Calculated properties

Task: estimate the r²SCAN result for CsBiF₄ (R3̄m).
Answer: computed band gap 5.18 eV

Q: What does PBEsol give for a sheet of Cr3Se4 (+2% uniaxial strain along a shortest lattice vector)?
A: The computed band gap is 0.00 eV.

Q: What does HSE06@PBE give for magnesium ditantalate (MgTa₂O₆) (Cmmm)?
A: The computed band gap is 4.46 eV.
Experimentally, MgTa2O6 (P42/mnm) has an optical gap of 4.28 eV (at an unstated temperature, from the absorption edge in transmission, on a single crystal).

Q: What does PBEsol give for Cs₂SiCl₂F₄ (I4/mmm) (under biaxial strain of +0.5% in the (110) plane)?
A: The computed band gap is 5.42 eV.

Q: What does PBEsol give for Mg2SnSiAs4 (I-4) (-3% biaxial strain in the (110) plane)?
A: The computed band gap is 1.07 eV.

Q: What does PBE give for HfTi₂O₆ (P3̄m1)?
A: The computed band gap is 1.56 eV.

Task: estimate the PBE0 result for gallium(III) antimonide (GaSb) (in the unit cell of InSb).
Answer: computed band gap 0.00 eV
As measured, unstrained GaSb (sphalerite, F-43m) has a band gap of 0.72 eV (at Γ).

Task: estimate the HSEsol result for ordered Na₀.₅Li₀.₅Se (P3m1).
Answer: computed band gap 1.18 eV

Q: What does rev-vdW-DF2 give for SnCdTe₂ (P6̄m2) (under an applied pressure of 2 GPa)?
A: The computed band gap is 0.00 eV.

Q: What does PBEsol give for A15 trichromium silicide (under biaxial strain of +1% in the (110) plane)?
A: The computed band gap is 0.00 eV.
As measured, unstrained Cr3Si (A15, Pm-3n) has a band gap of 0 eV (metallic, no gap).

Task: estimate the GFN1-xTB (tight binding) result for Ge3Si (P3m1) (+1.5% biaxial strain in the (0001) plane, other dimensions held).
Answer: computed band gap 0.00 eV

Q: What does PBEsol give for ordered Sn₀.₂₅Si₀.₇₅O₂ (P2/m) ([010], [100] shear strain component = +3.6%)?
A: The computed band gap is 2.97 eV.

Q: What does WC give for HfWO₅ (Pmn2₁) (in the unit cell of TiWO₅)?
A: The computed band gap is 1.00 eV.

Task: estimate the PBE+U result for lithium metatitanate (Li₂TiO₃) (Immm).
Answer: computed band gap 2.59 eV

Q: What does WC give for BaMg2P2 (P-3m1) (+0.75% biaxial strain in the (0001) plane)?
A: The computed band gap is 1.06 eV.

Task: estimate the HSE06@PBE result for BaSrHf₂O₆ (P4/mmm) (P4/mmm site ordering, fraction of unlike pairs = 33%).
Answer: computed band gap 5.45 eV

Q: What does PBE0@PBE give for tetragonal rutile tin(IV) oxide (under biaxial strain of +1% in the (001) plane)?
A: The computed band gap is 3.44 eV.
In the lab, unstrained SnO2 (P42/mnm) shows a band gap of 3.6 eV (300 K, optical).

Task: estimate the HSE06@PBE result for CsO₃Cl (Pmn2₁).
Answer: computed band gap 6.97 eV

Task: estimate the r²SCAN result for ZrPt₂NiSi₄ (Pm) (ε_[001] = +2.4%, uniaxial).
Answer: computed band gap 0.00 eV

Task: estimate the rev-vdW-DF2 result for Hg₆SSe₂Te₃ (P3m1).
Answer: computed band gap 0.00 eV

Q: What does PBEsol give for zinc metasilicate (ZnSiO₃) (Imm2) (under biaxial strain of +2.4% in the (100) plane)?
A: The computed band gap is 1.96 eV.

Task: estimate the LDA result for AlB₅N₆ (Amm2) (under an applied pressure of 3 GPa).
Answer: computed band gap 1.88 eV

Q: What does r²SCAN give for ordered W₀.₁₂₅Mo₀.₈₇₅N (P6̄m2)?
A: The computed band gap is 0.00 eV.

Task: estimate the LAK result for thallium indium sulfide-II.
Answer: computed band gap 1.19 eV
Measurements on TlInS2 (monoclinic layered, C2/c) find a band gap of 2.23 eV (300 K, optical measurements).

Task: estimate the WC result for beta-LaSc₃B₄O₁₂ (R32) (ε_[11̄00] = -2%, uniaxial).
Answer: computed band gap 4.29 eV

Q: What does rSCAN give for NaMoS3 (Pm-3m) (at 6 GPa)?
A: The computed band gap is 0.00 eV.

Q: What does PBEsol give for In6P5As (C222) (-1.2% biaxial strain in the (001) plane)?
A: The computed band gap is 0.41 eV.

Task: estimate the PBEsol result for CdZnW₂O₈ (P2) (under biaxial strain of +1.5% in the (010) plane).
Answer: computed band gap 2.89 eV

Q: What does LDA (VWN) give for zirconium disulphide (ZrS₂) (Pa3̄) (remark: doubtful: the gap is so narrow that the bands may be crossed or inverted)?
A: The computed band gap is 0.09 eV.
Measurements on ZrS2 (1T, P-3m1) find a band gap of 1.7 eV.

Task: estimate the vdW-DF-cx result for RuRhCo₂ (P3m1).
Answer: computed band gap 0.00 eV

Task: estimate the HSE06@PBE result for SiC (P3m1).
Answer: computed band gap 1.49 eV
As measured, SiC (2H, P63mc) has a band gap of 3.2 eV.

Q: What does PBE0@PBE give for ordered Si₀.₅Ge₀.₅O₂ (Cmmm)?
A: The computed band gap is 5.39 eV.